Crystal  Space group  Case  experimental value  Method  Remark  Result
orthorhombic VAu₂  Immm  -  -  PBEsol+DMFT  -  largest lasting magnetic moment of any d shell in the paramagnetic regime 2.238 μB; highest instantaneous on-site magnetic moment of the d electrons 2.747 μB
monoclinic NaPoSeS  P2/c  superlattice period 2 + 2  -  PBEsol  -  cell volume per atom 25 A^3/atom
monoclinic MgSnSbAs  Cc  -  -  MS-B86bl  -  hole effective mass (harmonic mean over directions) 0.123 m_e
orthorhombic CoZnGe  Amm2  -  -  MACE-MPA-0 (machine-learned potential)  -  elastic Debye temperature θD 384.6 K
hexagonal Rb₂AgCuTe₂  P-6m2  -  -  PBEsol  -  enthalpy of formation -0.5 eV/atom
hexagonal Mn₆CoNi  P-6m2  superlattice period 1 + 1  -  MACE-MPA-0 (machine-learned potential)  -  enthalpy of formation 0.0 eV/atom
NbNiPd  Pmmm  1 + 1 superlattice  -  WC  -  N(E) within ~0.4 eV of EF 0.714 states/eV per atom
tetragonal YGaSi₂  P4/mmm  -  -  TM  doubtful: it includes the strain energy of another functional's geometry  enthalpy of formation -0.4 eV/atom
orthorhombic AgRuRh₂Co₂  Pmm2  superlattice period 1 + 1  -  LDA  doubtful: it includes the strain energy of another functional's geometry  enthalpy of formation 0.3 eV/atom
BaAlSnH  P3m1  -  -  PET-MAD-S 1.6 (machine-learned potential)  -  G_Hill 30.60 GPa; Young's modulus (Voigt–Reuss–Hill average) 73.89 GPa; second-order elastic constant C11 99.98 GPa; second-order elastic constant C12 20.81 GPa; second-order elastic constant C13 24.72 GPa; second-order elastic constant C33 52.91 GPa
TaRuCoAl  F-43m  -  -  LDA  -  N(E) within ~0.4 eV of EF 0.785 states/eV per atom; spin polarisation near the Fermi level 8.24 %; maximum spin magnetic moment on a single atom 0.279 μB
cubic Ag₄SbBi  F-43m  -  -  PBEsol  -  N(E) within ~0.4 eV of EF 0.354 states/eV per atom
orthorhombic AgBi  Pmma  -  -  rSCAN  doubtful: it includes the strain energy of another functional's geometry  enthalpy of formation 0.1 eV/atom
monoclinic Ta₂NiRh  P2/m  superlattice period 4 + 4  -  HSE06  -  enthalpy of formation -0.3 eV/atom
PdSn4  Ccce  -  formation enthalpy -135 kJ/mol  r2SCAN  -  enthalpy of formation -0.2 eV/atom
monoclinic BaSrCaMg  Pm  superlattice period 2 + 2  -  PBEsol  -  enthalpy of formation 0.0 eV/atom
trigonal FrKAu₂Te₂  P-3m1  -  -  r2SCAN  -  second-order elastic constant C44 11.77 GPa; isotropic Poisson ratio (VRH) 0.300; isotropic aggregate VP 2.617 km s⁻¹; vt (polycrystal) 1.397 km s⁻¹; elastic Debye temperature θD 142.5 K
rhombohedral ordered RhAl₀.₅Ga₀.₅  R-3m  superlattice period 2 + 2  -  PBEsol+DMFT  -  calculated bandgap energy 0.0 eV
MgZnC  F-43m  1 + 1 superlattice  -  LDA  -  enthalpy of formation 0.3 eV/atom
orthorhombic TiCrAu₁₀  Pmma  superlattice period 2 + 2  -  r2SCAN  -  density 16.56 g/cm^3; mean nearest-neighbour distance 2.837 Å; lattice constant a 12.34 Å; b-axis lattice constant 4.006 Å; unit-cell edge length c 8.393 Å; average distance from Cr to its 12 nearest neighbors 2.891 Å
tetragonal Y₂BiO₂  I4/mmm  -  -  PBEsol  -  reflectance R at λ = 589 nm 6.103 %; n at 193 nm 1.334; k at 193 nm 1.588
orthorhombic SrNiPdGaSi  Pma2  superlattice period 2 + 2  -  r2SCAN  -  N(E) within ~0.4 eV of EF 0.578 states/eV per atom
orthorhombic VMoNi₄  Pmmn  superlattice period 2 + 2  -  HSE12s  -  calculated bandgap energy 0.0 eV
MnCoFe2  P4/mmm  4 + 4 superlattice  -  PET-OMat-S (machine-learned potential)  -  enthalpy of formation 0.0 eV/atom